Compound  Space group  System  expt.  Functional  Remark  top zone-centre optical mode [1/cm]
ordered Cd$_{0.25}$Zn$_{0.75}$Se$_{0.25}$Te$_{0.75}$  Pmm2, no. 25  -  -  MACE-MPA-0 (machine-learned potential)  without LO-TO splitting  184
β-silicon nitride  -  at p = 8 GPa  Si3N4 (P63/m) at ambient pressure: highest zone-centre phonon = 1047 cm⁻¹ (Raman)  non-SCC DFTB (tight binding)  without LO-TO splitting  1217
ordered In$_{0.5}$Ga$_{0.5}$S  -  isolated sheet, -0.5% in-plane biaxial strain  -  r²SCAN  without LO-TO splitting  338
Y2HfTiO7  Cm  -  -  PBE  without LO-TO splitting  831
ordered Ga$_{0.5}$Al$_{0.5}$P  P3m1, no. 156  at p = 2 GPa  -  PBEsol  without LO-TO splitting  456
RuCoAl$_2$  P4/mmm, no. 123  (001)-plane biaxial strain: -1.6%  -  SevenNet-l3i5 (machine-learned potential)  without LO-TO splitting  341
hafnium oxide (HfO$_2$)  Pca2$_1$, no. 29  [100] axis strained uniaxially by +1%  unstrained HfO2 (P21/c): highest zone-centre phonon = 773 cm⁻¹ (Raman scattering)  PBEsol  without LO-TO splitting  735
Pb$_2$SnTiO$_6$  Pmm2, no. 25  -  -  r²SCAN  without LO-TO splitting  723